In the lab, MgS (Fm-3m) shows a bulk modulus of 78.9 GPa. PBEsol gives wurtzite MgS in P63mc a compression modulus of 58 GPa.

LDA predicts that half-Heusler NiTiSi (uniaxially strained by +1.2% along [001]) has a calculated energy band gap of 0.78 eV.

PBE+D3(BJ) predicts that GaB3P4 in P-43m has a hole eff. mass (directional harmonic avg.) of 0.246 m0.

When CoLiO2 (R-3m) is measured, the highest zone-centre phonon is 595 cm⁻¹ (rhombohedral layered, Raman spectroscopy). PBEsol predicts that HT-CoLiO2 (remark: without LO-TO splitting) has a top zone-centre optical mode of 587 cm-1.

In the lab, Os (P63/mmc) shows a Debye temperature of 500 K (low-temperature value). PBEsol gives Os in P63/mmc a Debye temperature from elastic wave velocities of 482.9 K.

PET-OMAD-S (machine-learned potential) predicts that LiNO3 in R-3c (biaxial ε∥ = +2.4%, (0001) plane) has an atomic volume of 9.8 Å³ per atom.

PBEsol on HSE06 bands + SOC predicts that HfSiC2 in P3m1 has a 300 K ab-plane hole mobility μh of 34.40 cm2/V·s, a hole mobility along the c axis at 300 K of 17.81 cm2/V·s, a μp (∥ strained plane, avg., 300 K) of 34.40 cm2/V·s and a hole drift mobility perpendicular to the plane of strain (T = 300 K) of 17.81 cm2/V·s.

r2SCAN gives Ni2TiB in Fm-3m a near-Fermi-level density of states (DOS, window half-width ≈ 0.2 eV) of 0.680 states/eV per atom and an average vF of 2.712 10⁵ m/s.